How well do first-principles methods describe C5H5NCl2 (P21/m)?

Volume
- calculated, r²SCAN+rVV10: 11.59 Å³/atom
- lab: 12.09 Å³/atom (173 K, diffraction)